DFT results

Compound; Symmetry; Case; Functional; Remark; Result; measured
MnP-type platinum monosilicide; -; magnesium-for-silicon substitution (MgSi), 1 in 16; HSE; doubtful: it includes the strain energy of another functional's geometry; substitution energy -0.84 eV; -
NiRh3; Pm-3m, No. 221; zinc-for-nickel substitution (ZnNi), 1 in 8; GGA-PBEsol; -; "near-Fermi-level density of states (DOS, window half-width ≈ 0.4 eV) 1.447 states/eV per atom; spin polarization ratio near the Fermi energy -9.01 %; maximum local spin moment 0.830 μB"; -
(100)-oriented CdAg2SiS4 surface; I-42m, No. 121; 11.0 Å film; HSE; -; computed band gap 2.01 eV; bulk CdAg2SiS4 (Pmn21): band gap = 2.56 eV (powder, diffuse reflectance)
(11-20)-oriented ordered Sn0.5Si1.5GeC surface; P3m1, No. 156; 7.2 Å film; GGA-PBEsol; -; electron affinity (EA) 4.48 eV; -